[PBEsol] Mn3CuO4 in R-3m: unit-cell edge length a = 3.058 Å, length of lattice vector c = 29.59 Å, D_calc = 6.075 g/cm^3, average nearest-neighbor distance = 2.114 Å
[PBEsol] CLi in Immm: unit-cell edge length a = 3.588 Å, b lattice parameter = 4.832 Å, length of lattice vector c = 5.341 Å, D_calc = 1.360 g/cm^3, average nearest-neighbor distance = 1.727 Å, shortest Li–X distance (X in the first shell) = 2.195 Å [experiment: a = 3.656, b = 4.834, c = 5.442 Å (single crystal, powder X-ray diffraction, on the paper's own axes), density 1.31 g/cm³ (orthorhombic, X-ray)]
[PET-OMat-S (machine-learned potential)] FeHO2 in P-1: mean atomic volume = 9.2 Å³/atom [experiment: FeHO2 (Cmc21): volume 9.32 Å³/atom (diffraction)]
[rSCAN] Mg2O5Zn3 in R3m (remark: doubtful: it includes the strain energy of another functional's geometry): enthalpy of formation = -2.16 eV atom⁻¹
[vdW-DF-cx] MoSTe in R3m, +2.4% biaxial strain in the (0001) plane: strain-induced change in total energy = 14.55 meV/atom, ⟨σ∥⟩ (tension positive) = 4.580 GPa
[r2SCAN] CoMnNi2 in Pmmm, under biaxial strain of -1.6% in the (001) plane (remark: not the ground state): D(E) averaged from about 0.2 eV below to about 0.2 eV above EF = 0.506 states/eV per atom, mean magnitude of the group velocity on the Fermi surface = 4.501 10⁵ m/s, spin polarization ratio near the Fermi energy = -47.90 %, maximum atom-resolved spin moment = 3.533 μ_B
[PBEsol] AsIPbSr in Pmm2, at a pressure of 1.5 GPa: unit-cell edge length a = 4.211 Å, b lattice parameter = 4.957 Å, length of lattice vector c = 7.985 Å, D_calc = 4.947 g/cm^3, average nearest-neighbor distance = 2.888 Å, shortest I–X distance (X in the first shell) = 3.137 Å
[r2SCAN] rock-salt NZr: D(E) averaged from about 0.2 eV below to about 0.2 eV above EF = 0.322 states/eV per atom, mean magnitude of the group velocity on the Fermi surface = 10.52 10⁵ m/s
[PET-OMat-S (machine-learned potential)] AsGaIn2Sb2 in P3m1: lowest Γ-point phonon frequency excluding acoustic modes (imaginary reported as negative) = 22.84 cm-1
[PBE+D3(BJ)] Mo4S3Se3Te2 in P3m1: enthalpy of formation = -0.67 eV atom⁻¹
[PET-OMat-S (machine-learned potential)] MoSi4TaTi2 in Pmm2: Voigt–Reuss–Hill shear modulus = 63.38 GPa, E_VRH = 167.7 GPa, Hill-averaged Poisson ratio = 0.323, longitudinal acoustic velocity (polycrystalline average) = 6.026 km s⁻¹, polycrystalline transverse sound velocity = 3.080 km s⁻¹, Debye temperature from elastic wave velocities = 415.9 K
[PBE] Al10FeTa in P312: D(E) averaged from about 0.4 eV below to about 0.4 eV above EF = 0.294 states/eV per atom